Simulation summary

formula & space group & case & observed & theory & remark & result \\
\hline
Mg$_2$LaPt & Cmcm, no. 63 & - & - & DFT (PBEsol) & - & density of states within about 0.2 eV of the Fermi energy 0.560 states/eV per atom \\
TiAg & P4/mmm, no. 123 & - & - & DFT (PBEsol) & - & density of states within about 0.2 eV of the Fermi energy 1.198 states/eV per atom; average v$_F$ 3.941 10⁵ m/s; G$_H$ 40.49 GPa; polycrystalline Young's modulus (Hill) 109.9 GPa; C11 158.6 GPa; C12 112.2 GPa \\
Au$_2$TaSe & R$\bar{3}$m, no. 166 & - & - & hybrid DFT (HSE06) & - & density of states within about 0.2 eV of the Fermi energy 0.384 states/eV per atom; average v$_F$ 4.962 10⁵ m/s \\
Co$_3$AgCu$_4$ & Cm, no. 8 & +2.25% [100]/[010] shear strain & - & hybrid DFT (HSE06) & doubtful: the cells may be in different spin or electronic states, so their differences needn't come from the stated change & density of states within about 0.2 eV of the Fermi energy 0.300 states/eV per atom; spin polarization around the Fermi energy -22.01 %; largest on-site spin moment 2.087 Bohr magnetons \\
1T-PtTe$_2$ & - & -2% (0001) biaxial strain & - & OFR2 & - & density of states within about 0.2 eV of the Fermi energy 0.425 states/eV per atom; average v$_F$ 5.245 10⁵ m/s; ΔE vs. the undeformed cell 10.64 meV atom⁻¹; average of the two in-plane principal stresses (tension taken as positive) -3.481 GPa \\
Hf5Tl2N3 & R-3m & - & - & vdW-DF2 & - & density of states within about 0.2 eV of the Fermi energy 0.383 states/eV per atom \\
Ta2V3Rh & R-3m & - & - & OFR2 & - & density of states within about 0.2 eV of the Fermi energy 1.079 states/eV per atom \\
Mo$_5$Pd & P4/mmm, no. 123 & constrained to the Ta$_5$Pd lattice & - & DFT (PBEsol) & - & density of states within about 0.2 eV of the Fermi energy 1.202 states/eV per atom \\
AuAgSn$_4$ & I$\bar{4}$m2, no. 119 & - & - & DFT (PBEsol) & - & density of states within about 0.2 eV of the Fermi energy 0.468 states/eV per atom \\
SnSe$_2$ & R$\bar{3}$m, no. 166 & +3% uniaxial strain parallel to [11$\bar{2}$0] & - & vdW-DF-cx & - & density of states within about 0.2 eV of the Fermi energy 0.168 states/eV per atom; average v$_F$ 2.589 10⁵ m/s; ΔE vs. the undeformed cell 5.952 meV atom⁻¹; applied uniaxial stress (σ > 0 for tension) 2.256 GPa \\
MoN & P63/mmc & +4.5% shear strain between [0001] and [11-20] & - & AM05 & - & density of states within about 0.2 eV of the Fermi energy 0.409 states/eV per atom \\
Ba$_5$AuZn$_4$ & P4/mmm, no. 123 & -0.75% uniaxial strain parallel to [100] & - & BEEF-vdW & - & density of states within about 0.2 eV of the Fermi energy 0.912 states/eV per atom \\
Ge2SnC2 & C2/m & - & - & DFT (PBEsol) & doubtful: the k-mesh, or the interpolation on it, may be too coarse & density of states within about 0.2 eV of the Fermi energy 0.284 states/eV per atom \\
Nb2GaC & R-3m & - & - & DFT (LDA) & - & density of states within about 0.2 eV of the Fermi energy 0.448 states/eV per atom; average v$_F$ 4.766 10⁵ m/s \\
ordered Hf$_{0.2}$Ti$_{0.8}$N & Immm, no. 71 & +1% uniaxial strain parallel to [010] & - & DFT (PBEsol) & - & density of states within about 0.2 eV of the Fermi energy 0.396 states/eV per atom; ΔE vs. the undeformed cell 1.781 meV atom⁻¹; applied uniaxial stress (σ > 0 for tension) 5.572 GPa \\
Ti$_3$MoC$_3$N & R3m, no. 160 & -2.25% (10$\bar{1}$0) biaxial strain & - & DFT (PBEsol) & - & density of states within about 0.2 eV of the Fermi energy 0.362 states/eV per atom; ΔE vs. the undeformed cell 20.58 meV atom⁻¹; average of the two in-plane principal stresses (tension taken as positive) -15.42 GPa \\
VCoGe2 & P4/nmm & +0.5% biaxial strain in the (001) plane & - & r²SCAN+SOC & - & density of states within about 0.2 eV of the Fermi energy 0.701 states/eV per atom \\
Mo$_2$W$_5$ & R$\bar{3}$m, no. 166 & - & - & DFT (r2SCAN) & - & density of states within about 0.2 eV of the Fermi energy 0.445 states/eV per atom; G$_H$ 147.9 GPa; polycrystalline Young's modulus (Hill) 382.0 GPa; C11 496.9 GPa; C12 206.0 GPa; C13 215.5 GPa \\
Ti$_5$Si & R32, no. 155 & at 5 GPa & - & DFT (r2SCAN) & - & density of states within about 0.2 eV of the Fermi energy 0.779 states/eV per atom \\
ordered Sn$_{0.375}$Ge$_{0.625}$ & R3m, no. 160 & - & - & WC & - & density of states within about 0.2 eV of the Fermi energy 0.108 states/eV per atom \\
stumpflite (PtSb) & - & - & - & hybrid DFT (HSE06) & - & density of states within about 0.2 eV of the Fermi energy 0.373 states/eV per atom; average v$_F$ 8.958 10⁵ m/s; G$_H$ 29.93 GPa; polycrystalline Young's modulus (Hill) 83.86 GPa; C11 180.6 GPa; C12 115.8 GPa \\
Sr$_2$MnMoO$_6$ & I4/m, no. 87 & - & Sr2MnMoO6 (P21/c): ordered moment 4.17 μB (for Mn, 1.8 K, neutron powder diffraction) & MS0 & doubtful & density of states within about 0.2 eV of the Fermi energy 0.231 states/eV per atom; spin polarization around the Fermi energy -99.48 %; largest on-site spin moment 2.002 Bohr magnetons \\
YPd6Sb & P4/mmm & +2.4% uniaxial strain along [001] & - & hybrid DFT (HSE06) & - & density of states within about 0.2 eV of the Fermi energy 0.341 states/eV per atom \\
LuTe & P$\bar{6}$m2, no. 187 & - & - & optB88-vdW & - & density of states within about 0.2 eV of the Fermi energy 1.050 states/eV per atom; average v$_F$ 3.587 10⁵ m/s \\